CdI2-type TiCl2 was studied in r2SCAN+D4, where its volume equals 22 Å³ per atom.

Within LDA, monoclinic NiWO4 in P2/c (remark: in its own antiferromagnetic order) is found to have a magnetic moment of 0.0 μB per atom.

Within HSE06, åkermanite (Ca2MgSi2O7) is found to have an electronic permittivity of 2.65.

Within RPBE, Cs2W3O9(TeO3) in P63 (remark: it relaxed far from the starting structure) is found to have a volume of 18 Å³ per atom. Measurements on it find a volume of 16.03 Å³/atom (296 K, diffraction).

trigonal Cs3Bi2I6Cl3 in P-3m1 was studied in PBE, where its volume equals 45 Å³ per atom.

Within LDA, monoclinic NbS2Cl2 in C2/m is found to have a volume of 20 Å³ per atom. Measurements on it find a volume of 21.75 Å³/atom (diffraction).

cubic Ti4Ni2O in Fd-3m was studied in r2SCANh, where its lattice constant a equals 11.266 Å. Experiment gives it a = 11.3 Å (E9_3).

cubic double perovskite Ba2MgWO6 was studied in AM05, where its lattice constant a equals 8.090 Å. As measured, it has a = 8.112 Å (single crystal, 300 K, single-crystal X-ray diffraction).